As measured, unstrained BAs (zinc blende, F-43m) has a smallest direct gap of 4.12 eV (300 K, spectroscopic ellipsometry). HSE06@PBE gives BAs (F-43m) (on the lattice of BP) a theoretical direct gap Eg,dir of 4.354 eV.

PBE gives B2GaN2P (P3m1, no. 156) (on the lattice of AlB2N2P) a theoretical direct gap Eg,dir of 1.229 eV.

Measurements on InP (P63mc) find a band gap of 1.42 eV (nanostructure, 300 K, photoluminescence). HSE06@PBE gives wurtzite InP (P63mc) a theoretical direct gap Eg,dir of 1.397 eV.

When unstrained BrNa (Fm-3m) is measured, the band gap is 7.1 eV. HSE06@PBE predicts that rock-salt BrNa (+1% uniaxial strain along [001]) has a theoretical direct gap Eg,dir of 5.282 eV.

HSE06@PBE gives antifluorite Na2Se a theoretical direct gap Eg,dir of 2.932 eV.

In the lab, unstrained C (Fd-3m) shows a smallest direct gap of 7.3 eV (ultraviolet reflectance with Kramers-Kronig analysis). r2SCAN predicts that diamond (C) (-1.6% biaxial strain in the (001) plane) has a theoretical direct gap Eg,dir of 5.734 eV.

HSE06@PBE predicts that Al2PAs (P-4m2) (-1% biaxial strain in the (001) plane) has a theoretical direct gap Eg,dir of 2.162 eV.

PBE gives rock-salt MgS (Fm-3m, no. 225) a theoretical direct gap Eg,dir of 3.825 eV.

mBJ predicts that C2SiZr (R3m, no. 160) (+2.25% uniaxial strain along [0001]) has a theoretical direct gap Eg,dir of 1.440 eV.

As measured, O2Si (P42/mnm) has an optical gap of 8.75 eV (single crystal, 290 K, optical absorption threshold). PBE gives β-cristobalite O2Si (I-42d, no. 122) a theoretical direct gap Eg,dir of 6.652 eV.

HSE06@PBE gives ordered Ga0.5Al0.5N (R3m, no. 160) (at 1.5 GPa) a theoretical direct gap Eg,dir of 4.092 eV.

As measured, unstrained ClNa (Fm-3m) has a band gap of 8.5 eV. PW91 gives ClNa (+0.8% uniaxial strain along [110]) a theoretical direct gap Eg,dir of 5.171 eV.

HSE06 gives half-Heusler AlLiSi (at 10 GPa) a theoretical direct gap Eg,dir of 2.343 eV.

Measurements on SZn (P63mc) find a band gap of 3.91 eV (2H, 2 K, gap at Gamma). GW (G₀W₀@PBE) gives wurtzite SZn a theoretical direct gap Eg,dir of 3.450 eV.

In experiments on unstrained CaS (NaCl type, Fm-3m), the smallest direct gap is 5.34 eV (single crystal, 2 K, direct gap at X point). HSE06@PBE predicts that rock-salt CaS (Fm-3m, no. 225) (+2.4% uniaxial strain along [001], other dimensions held) has a theoretical direct gap Eg,dir of 4.410 eV.

r2SCAN gives AlBP2 (R3m, no. 160) (+2% uniaxial strain along [11-20], other dimensions held) a theoretical direct gap Eg,dir of 1.582 eV.

PBEsol predicts that CaMgGe2O6 (R-3) has a theoretical direct gap Eg,dir of 4.047 eV.

In the lab, AlP (F-43m) shows a smallest direct gap of 3.63 eV (zincblende, at zone centre, extrapolated to 0 K). GW (G₀W₀@PBE) predicts that cubic AlP has a theoretical direct gap Eg,dir of 4.197 eV.

PBEsol predicts that As2Cd (I4122, no. 98) (-1.6% biaxial strain in the (001) plane) (remark: doubtful: the gap is so narrow that the bands may be crossed or inverted) has a theoretical direct gap Eg,dir of 0.737 eV.

GW (G₀W₀@PBE) gives YScGaN3 (P3m1) a theoretical direct gap Eg,dir of 2.587 eV.

PBEsol predicts that wurtzite Si0.5Ge0.5 (-2.4% biaxial strain in the (0001) plane) has a theoretical direct gap Eg,dir of 0.835 eV.

Measurements on unstrained CaSb2Zn2 (P-3m1) find a band gap of 0.26 eV (polycrystal, thermal gap from the Seebeck maximum). r2SCAN gives CaSb2Zn2 (P-3m1, no. 164) (-1% biaxial strain in the (0001) plane) a theoretical direct gap Eg,dir of 0.275 eV.

HSE06 gives NaMgAs (P4/nmm) a theoretical direct gap Eg,dir of 1.784 eV.

In the lab, BaSe (Fm-3m) shows a smallest direct gap of 3.66 eV (NaCl structure, 2 K, at X). GLLB-SC predicts that rock-salt BaSe has a theoretical direct gap Eg,dir of 4.101 eV.

HSE06 gives Al2AsGaP2 (P3m1, no. 156) (on the lattice of InAl2P2As) a theoretical direct gap Eg,dir of 2.086 eV.

HSE06@PBE gives As4BrKO6 (P6/mmm, no. 191) (on the lattice of KAs4O6Cl) a theoretical direct gap Eg,dir of 4.546 eV.

As measured, S2Sn (P-3m1) at ambient pressure has a smallest direct gap of 2.88 eV (optical measurement). HSE06@PBE gives 2H-S2Sn (P-3m1, no. 164) (at 6 GPa) a theoretical direct gap Eg,dir of 2.370 eV.

HSE06@PBE predicts that antiperovskite AuK3O has a theoretical direct gap Eg,dir of 1.925 eV.

HSE06@PBE predicts that GaN2Y (P3m1, no. 156) (-2.25% biaxial strain in the (11-20) plane) has a theoretical direct gap Eg,dir of 2.082 eV.

Experimentally, unstrained FNa (rock-salt, Fm-3m) has a band gap of 12.0 eV (approximate). PBE0@PBE gives villiaumite (FNa) (-3% uniaxial strain along [110], other dimensions held) a theoretical direct gap Eg,dir of 9.416 eV.

In the lab, Cd2ZnSe3 (alloy, P63mc) shows a band gap of 1.99 eV (295 K, photoluminescence). PBEsol predicts that Cd2ZnSe3 (I-4m2) has a theoretical direct gap Eg,dir of 0.616 eV.

In the lab, Br3CdCs (P63/mmc) shows an optical gap of 4.1 eV (experimental value quoted from earlier work). SCAN predicts that cubic perovskite Br3CdCs has a theoretical direct gap Eg,dir of 1.696 eV.